First-principles data

According to DFT (PBE), CoCu2 (C2/m) (on the lattice of PtCu2) has a density of electronic states g(E) within roughly 0.2 eV on either side of the Fermi level of 1.009 states/eV per atom, a DOS spin polarization near EF of -67.16 % and a maximum local spin moment of 1.750 μB. According to r2SCAN meta-GGA, Ni-diopside (CaNiSi2O6) (-2% [001] uniaxial strain) has a maximum local spin moment of 1.711 μB. At the MS2 level, IrCu3 (Cmmm) shows a density of electronic states g(E) within roughly 0.2 eV on either side of the Fermi level of 0.555 states/eV per atom and a Fermi-surface average of vF of 5.085 10⁵ m/s. At the HSE06@PBE level, monoclinic HfWO5 (C2, no. 5) (biaxially strained by +2.4% in the (100) plane) shows a calculated smallest valence-to-conduction band gap at the same k-point of 4.144 eV. In experiments on unstrained AlAs (F-43m), the volume is 22.67 Å³/atom (diffraction). According to DFT (PBEsol), rock-salt AlAs (Fm-3m, no. 225) (biaxially strained by -3% in the (001) plane) has a volume of 17.3 Å³/atom. At the MACE-MPA-0+D3(BJ) (machine-learned potential) level, orthorhombic BrF3 (Cmc2_1, no. 36) (biaxially strained by +0.5% in the (001) plane) shows an energy relative to the unstrained structure of 0.029 meV per atom and a mean in-plane normal stress in the tension-positive convention of 0.053 GPa. In the lab, SnS2 (P-3m1) shows a band gap of 2.2 eV (298 K, direct). At the HSE06@PBE level, hexagonal SnS2 (P6_222, no. 180) shows a calculated E_gap of 1.87 eV. At the r2SCAN+rVV10 level, cubic Ba2PbTiO6 (Fm-3m, no. 225) shows a Hill-averaged Poisson ratio of 0.252, a polycrystalline longitudinal elastic wave velocity vl of 6.133 km/s, a S-wave velocity of the polycrystalline material of 3.531 km/s and an elastic Debye temperature θD of 484.5 K.